Computed values

a Pourbaix diagram (r²SCAN+U, with tabulated energies of ions and oxides) gives brunogeierite (iron orthogermanate) (pH: 7) a Gibbs free energy relative to the stable Pourbaix phases at 1.23 V and pH 7 of 0.28 eV atom⁻¹, a fraction of non-O, non-H atoms dissolved or released as gas at pH 7 and 1.23 V of 33 % and a volume of O-bearing solid corrosion products normalized to the volume of material consumed (pH 7, 1.23 V) of 0.7. a Pourbaix diagram (r²SCAN, with tabulated energies of ions and oxides) predicts that NaGdI$_4$ [P2/m] (pH: 7) has a Gibbs free energy relative to the stable Pourbaix phases at 1.23 V and pH 7 of 1.34 eV atom⁻¹, a fraction of non-O, non-H atoms dissolved or released as gas at pH 7 and 1.23 V of 100 % and a volume of O-bearing solid corrosion products normalized to the volume of material consumed (pH 7, 1.23 V) of 0.0. a Pourbaix diagram (r²SCAN, with tabulated energies of ions and oxides) predicts that Y$_7$MoSi$_8$O$_{28}$ [P1] (pH: 7) has a Gibbs free energy relative to the stable Pourbaix phases at 1.23 V and pH 7 of 0.12 eV atom⁻¹, a fraction of non-O, non-H atoms dissolved or released as gas at pH 7 and 1.23 V of 100 % and a volume of O-bearing solid corrosion products normalized to the volume of material consumed (pH 7, 1.23 V) of 0.0. a Pourbaix diagram (r²SCAN, with tabulated energies of ions and oxides) predicts that baddeleyite-type titanium dioxide [P2$_1$/c] (pH: 7) has a Gibbs free energy relative to the stable Pourbaix phases at 1.23 V and pH 7 of 0.00 eV atom⁻¹, a fraction of non-O, non-H atoms dissolved or released as gas at pH 7 and 1.23 V of 0.00 % and a volume of O-bearing solid corrosion products normalized to the volume of material consumed (pH 7, 1.23 V) of 0.0. a Pourbaix diagram (r²SCAN, with tabulated energies of ions and oxides) gives Co$_2$Cr$_3$O$_{12}$ [P2$_1$/c] (pH: 7) a Gibbs free energy relative to the stable Pourbaix phases at 1.23 V and pH 7 of 0.14 eV atom⁻¹, a fraction of non-O, non-H atoms dissolved or released as gas at pH 7 and 1.23 V of 60 % and a volume of O-bearing solid corrosion products normalized to the volume of material consumed (pH 7, 1.23 V) of 0.3. a Pourbaix diagram (r²SCAN, with tabulated energies of ions and oxides) gives macedonite (lead titanate) (pH: 7) a Gibbs free energy relative to the stable Pourbaix phases at 1.23 V and pH 7 of 0.01 eV atom⁻¹, a fraction of non-O, non-H atoms dissolved or released as gas at pH 7 and 1.23 V of 0.00 % and a volume of O-bearing solid corrosion products normalized to the volume of material consumed (pH 7, 1.23 V) of 1.1. a Pourbaix diagram (r²SCAN+U, with tabulated energies of ions and oxides) gives Mg$_{12}$Ni$_{23}$VO$_{36}$ [Cm] (pH: 7) a Gibbs free energy relative to the stable Pourbaix phases at 1.23 V and pH 7 of 0.26 eV atom⁻¹, a fraction of non-O, non-H atoms dissolved or released as gas at pH 7 and 1.23 V of 90 % and a volume of O-bearing solid corrosion products normalized to the volume of material consumed (pH 7, 1.23 V) of 0.2. a Pourbaix diagram (r²SCAN, with tabulated energies of ions and oxides) gives SrY3Si8CN13 [P3] (pH: 7) a Gibbs free energy relative to the stable Pourbaix phases at 1.23 V and pH 7 of 3.50 eV atom⁻¹, a fraction of non-O, non-H atoms dissolved or released as gas at pH 7 and 1.23 V of 88 % and a volume of O-bearing solid corrosion products normalized to the volume of material consumed (pH 7, 1.23 V) of 0.5. a Pourbaix diagram (r²SCAN, with tabulated energies of ions and oxides) predicts that LiHgAl$_3$Si$_3$O$_{12}$ [P$\bar{1}$] (pH: 7) has a Gibbs free energy relative to the stable Pourbaix phases at 1.23 V and pH 7 of 0.10 eV atom⁻¹, a fraction of non-O, non-H atoms dissolved or released as gas at pH 7 and 1.23 V of 25 % and a volume of O-bearing solid corrosion products normalized to the volume of material consumed (pH 7, 1.23 V) of 1.0. a Pourbaix diagram (r²SCAN, with tabulated energies of ions and oxides) gives Lu$_{12}$Zr$_{11}$PO$_{41}$N [Cm] (pH: 7) a Gibbs free energy relative to the stable Pourbaix phases at 1.23 V and pH 7 of 0.28 eV atom⁻¹, a fraction of non-O, non-H atoms dissolved or released as gas at pH 7 and 1.23 V of 48 % and a volume of O-bearing solid corrosion products normalized to the volume of material consumed (pH 7, 1.23 V) of 0.5. a Pourbaix diagram (r²SCAN, with tabulated energies of ions and oxides) gives RhSn$_{10}$Ge$_4$SbO$_{32}$ [Cm] (pH: 7) a Gibbs free energy relative to the stable Pourbaix phases at 1.23 V and pH 7 of 0.05 eV atom⁻¹, a fraction of non-O, non-H atoms dissolved or released as gas at pH 7 and 1.23 V of 31 % and a volume of O-bearing solid corrosion products normalized to the volume of material consumed (pH 7, 1.23 V) of 0.7. a Pourbaix diagram (r²SCAN, with tabulated energies of ions and oxides) gives Ba2InTaO6 [Fm-3m] (pH: 7) a Gibbs free energy relative to the stable Pourbaix phases at 1.23 V and pH 7 of 0.18 eV atom⁻¹, a fraction of non-O, non-H atoms dissolved or released as gas at pH 7 and 1.23 V of 50 % and a volume of O-bearing solid corrosion products normalized to the volume of material consumed (pH 7, 1.23 V) of 0.5.